Computed values

- CsBiN (C2/m): HSE06 calculated energy band gap 0.00 eV
- trigonal KTi3Si2O(PO4)6 (P-31c, No. 163): r2SCAN+U mean atomic volume 13.9 Å^3/atom; vs experiment: volume = 13.62 Å³/atom (diffraction)
- YbFeO$_4$ (I4$_1$/amd): r2SCAN+U electronic density of states N(E$_F$) with SO coupling 1.00 per eV per atom
- La$_6$YRh$_4$ (P1): r²SCAN lanthanum 5d density of states at the Fermi energy per eV per lanthanum atom 0.88, lanthanum 4f density of states at the Fermi energy per eV per lanthanum atom 0.088, yttrium 4d density of states at the Fermi energy per eV per yttrium atom 0.84, rhodium 4d density of states at the Fermi energy per eV per rhodium atom 0.21
- Sr3Ag2In4 (C2/m): r²SCAN worst-axis ρ$_{0λ}$ 46.4 ×10⁻¹⁶ Ω m²
- Gd$_2$MnSbO$_7$ (Imma): r2SCAN+U site-projected magnetic moment of Mn 3.44 μ_B
- Cs$_2$AmF$_8$ (I4/mmm): r²SCAN NN Am–F separation 2.11 Å, NN Cs–F separation 3.04 Å
- CsK$_5$I$_6$ (C2/m): r2SCAN+rVV10 electron effective mass m* 0.35 m_0
- C12H15N7O2 (P21/m): r2SCAN+rVV10 C 2p PDOS per atom integrated over occupied states 2.5, band center ε_2p − E$_{VBM}$ of occupied C states -5.82 eV, H 1s PDOS per atom integrated over occupied states 0.6, band center ε_1s − E$_{VBM}$ of occupied H states -6.08 eV, O 2p PDOS per atom integrated over occupied states 4.7, band center ε_2p − E$_{VBM}$ of occupied O states -3.46 eV
- C$_8$H$_9$NO$_6$ (P$\bar{1}$): r2SCAN+rVV10 shifted to the HSE06 gap refractive index at 589 nm in a direction 56° from the a axis 1.52, 589 nm refractive index along an indicatrix axis inclined at 29° to b 1.78, index of refraction at 589 nm for light polarized 25° from the c-axis 1.89
- Y$_3$GeTe$_2$ (C2/m): r2SCAN+rVV10 absorptive part of the interband relative permittivity at 0.5 eV 1.2, absorptive part of the interband relative permittivity at 0.75 eV 0.98, absorptive part of the interband relative permittivity at 1 eV 1.2, absorptive part of the interband relative permittivity at 1.25 eV 1.5, absorptive part of the interband relative permittivity at 1.5 eV 4.0, absorptive part of the interband relative permittivity at 2 eV 8.8
- Nb$_{15}$Mo (Cmmm): r²SCAN mean atomic volume 17.8 Å^3/atom
- C$_8$H$_7$O$_9$Tb (P$\bar{1}$): r2SCAN+rVV10 shifted to the HSE06 gap n$_∞$ 1.68, high-frequency dielectric constant 2.83, index of refraction at 589 nm 1.70, zero-frequency electronic birefringence Δn(0) 0.116, birefringence Δn at 589 nm 0.123, Abbe coefficient 56
- CeHfFe$_2$H$_6$ (R$\bar{3}$m): r²SCAN site-projected magnetic moment of Ce 0.90 μ_B
- Mg$_2$GaAl (P4/mmm): r²SCAN (remark: metallic, and in good metals electrons carry most of the heat) Pugh ratio (K/G) 1.69, longitudinal sound velocity 5.61 km s⁻¹, sound velocity v$_T$ (shear mode) 3.22 km s⁻¹, Debye sound velocity v$_D$ 3.58 km s⁻¹, Debye temperature (Θ$_D$) 403 K, minimum phonon thermal conductivity 0.96 W/(m·K)
- SrGeO4H2 (I-42d): r2SCAN shifted to the HSE06 gap n$_∞$ 1.69, high-frequency dielectric constant 2.86, index of refraction at 589 nm 1.71, zero-frequency electronic birefringence Δn(0) 0.033, birefringence Δn at 589 nm 0.034, Abbe coefficient 60
- Sb$_8$Te$_3$ (R$\bar{3}$m): r2SCAN+rVV10 elastic stiffness C11 89.4 GPa, elastic stiffness C12 25.3 GPa, elastic stiffness C13 24.0 GPa, elastic stiffness C33 35.8 GPa, elastic stiffness C44 34.8 GPa, elastic stiffness C14 -19.5 GPa
- Pb$_3$(IO$_3$)$_2$Cl$_4$ (C2/c): r2SCAN shifted to the HSE06 gap index of refraction at 589 nm for light polarized 12° from the c-axis 2.16, refractive index along the b axis at 589 nm 2.18, refractive index at 589 nm in a direction 40° from the a axis 2.24
- Bi5S7 (C2/m): r2SCAN+rVV10 Bi 6s PDOS per atom integrated over occupied states 2.0, occupied Bi 6s band centre relative to E$_F$ -11.54 eV, Bi 6p PDOS per atom integrated over occupied states 2.2, S 3p PDOS per atom integrated over occupied states 4.7, occupied S 3p band centre relative to E$_F$ -3.92 eV
- CaAl4Si2O11 (Cc): r2SCAN+SOC spin-splitting energy ΔE (VB) 0.00 meV, conduction-band spin splitting 0.00 meV
- Ca$_2$PtRhO$_6$ (C2/m): r²SCAN hole effective mass along [010] 1.8 m_0, m$_h$* (16° from a*) 13 m_0, hole mass 16° off the c-axis 22 m_0
- CaPdCuZn (R3m): r²SCAN average volume of calcium atoms by Bader partitioning 15.1 Å3, average volume of palladium atoms by Bader partitioning 25.6 Å3, average volume of copper atoms by Bader partitioning 19.4 Å3, average volume of zinc atoms by Bader partitioning 17.8 Å3
- C$_{10}$H$_{10}$OS (P$\bar{1}$): r2SCAN+rVV10 mean atomic volume 9.8 Å^3/atom; vs experiment: volume = 10.63 Å³/atom (293 K, diffraction)
- Fe$_{10}$O$_9$F$_{11}$ (P1): r2SCAN+U mean Bader charge on iron atoms 1.95 e, mean Bader charge on oxygen atoms -1.20 e, mean Bader charge on fluorine atoms -0.79 e